First-principles data

With r2SCAN, we obtain for PtMn2Ge (P4/mmm) (-2.4% uniaxial deformation along [100]) (remark: without LO-TO splitting) a highest phonon wavenumber at q = 0 (without LO–TO splitting) of 255 cm^-1. Calculations on Zn2HgCdSe4 (Cm) (uniaxial ε_[100] = +2%, ε⊥ = 0) with Stillinger-Weber (force field) (remark: without LO-TO splitting) yield a highest phonon wavenumber at q = 0 (without LO–TO splitting) of 309 cm^-1. Calculations on Nb2PbO6 (C2/m) with vdW-DF2 (remark: without LO-TO splitting) yield a highest phonon wavenumber at q = 0 (without LO–TO splitting) of 781 cm^-1. Calculations on CrB-type VB (Cmcm) ((100)-plane biaxial strain: -1.2%) with HSE06 (remark: without LO-TO splitting) yield a highest phonon wavenumber at q = 0 (without LO–TO splitting) of 824 cm^-1. Calculations on Ag2CuSc (P4mm) with SevenNet-0 (machine-learned potential) (remark: without LO-TO splitting) yield a highest phonon wavenumber at q = 0 (without LO–TO splitting) of 220 cm^-1. Calculations on Re3Ru5 (P-6m2) with PET-OMAD-S (machine-learned potential) (remark: without LO-TO splitting) yield a highest phonon wavenumber at q = 0 (without LO–TO splitting) of 236 cm^-1. With PBEsol, we obtain for Mg3Rh2Cu (P4/mmm) (remark: without LO-TO splitting) a highest phonon wavenumber at q = 0 (without LO–TO splitting) of 340 cm^-1. With r2SCAN, we obtain for KNbF6 (Fm-3m) (remark: without LO-TO splitting) a highest phonon wavenumber at q = 0 (without LO–TO splitting) of 679 cm^-1. With GFN1-xTB (tight binding), we obtain for wurtzite SiGe (P63mc) (+3.6% shear strain between [11-20] and [0001]) (remark: without LO-TO splitting) a highest phonon wavenumber at q = 0 (without LO–TO splitting) of 334 cm^-1. As measured, Si0.5Ge0.5 (diamond-type random alloy, Fd-3m) has a highest zone-centre phonon of 490 cm⁻¹ (film, 300 K, Raman scattering). Calculations on ScCdAsS (R3m) with AM05 (remark: without LO-TO splitting) yield a highest phonon wavenumber at q = 0 (without LO–TO splitting) of 332 cm^-1. Calculations on AlGa2InAs4 (Pmm2) ((001)-plane biaxial strain: -1.6%) with PBEsol (remark: without LO-TO splitting) yield a highest phonon wavenumber at q = 0 (without LO–TO splitting) of 375 cm^-1. Calculations on 3R-NbS2 (R3m) (+1.5% shear strain between [11-20] and [1-100]) with optB88-vdW (remark: without LO-TO splitting) yield a highest phonon wavenumber at q = 0 (without LO–TO splitting) of 376 cm^-1. Experiment gives unstrained NbS2 (3-layer polytype, R3m) a highest zone-centre phonon of 450 cm⁻¹ (Raman spectroscopy). With PBEsol, we obtain for IrPbRbH6 (P3m1) (remark: without LO-TO splitting) a highest phonon wavenumber at q = 0 (without LO–TO splitting) of 2024 cm^-1. With MACE-MPA-0 (machine-learned potential), we obtain for Al2BaSe4 (Ama2) (remark: without LO-TO splitting) a highest phonon wavenumber at q = 0 (without LO–TO splitting) of 367 cm^-1. Calculations on tausonite (TiSrO3) ([110], [001] shear strain component = +3.38%) with PBEsol (remark: without LO-TO splitting) yield a highest phonon wavenumber at q = 0 (without LO–TO splitting) of 548 cm^-1. Measurements on unstrained TiSrO3 (cubic perovskite, Pm-3m) find a highest zone-centre phonon of 546.1 cm⁻¹ (single crystal, 300 K, FTIR reflectivity). Calculations on Ta2MoPd (P4/mmm) with HSE06 (remark: without LO-TO splitting) yield a highest phonon wavenumber at q = 0 (without LO–TO splitting) of 252 cm^-1. Calculations on HgCd3S3Se (R3m) with Stillinger-Weber (force field) (remark: without LO-TO splitting) yield a highest phonon wavenumber at q = 0 (without LO–TO splitting) of 373 cm^-1. Calculations on Al2InNAs2 (Cm) (under 8 GPa) with r2SCAN (remark: without LO-TO splitting) yield a highest phonon wavenumber at q = 0 (without LO–TO splitting) of 691 cm^-1. With PBEsol, we obtain for AlRu2P (P4/mmm) (remark: without LO-TO splitting) a highest phonon wavenumber at q = 0 (without LO–TO splitting) of 451 cm^-1. Calculations on K2CsAs (Fm-3m) with PBEsol (remark: without LO-TO splitting) yield a highest phonon wavenumber at q = 0 (without LO–TO splitting) of 117 cm^-1. Calculations on GaRhBa (P4/nmm) with HSE06 (remark: without LO-TO splitting) yield a highest phonon wavenumber at q = 0 (without LO–TO splitting) of 228 cm^-1. Calculations on SiF4 (I-43m) (under 4 GPa) with HSE06+D3 (remark: without LO-TO splitting) yield a highest phonon wavenumber at q = 0 (without LO–TO splitting) of 989 cm^-1. With rVV10, we obtain for rhombohedral Bi2Te3 (-2.4% uniaxial deformation along [1-100]) (remark: without LO-TO splitting) a highest phonon wavenumber at q = 0 (without LO–TO splitting) of 135 cm^-1. As measured, unstrained Bi2Te3 (rhombohedral, R-3m) has a highest zone-centre phonon of 133 cm⁻¹ (300 K, Raman). With r2SCAN+D3(BJ), we obtain for Ga2MgSe2Te2 (C2) ((100)-plane biaxial strain: +2%) (remark: without LO-TO splitting) a highest phonon wavenumber at q = 0 (without LO–TO splitting) of 268 cm^-1.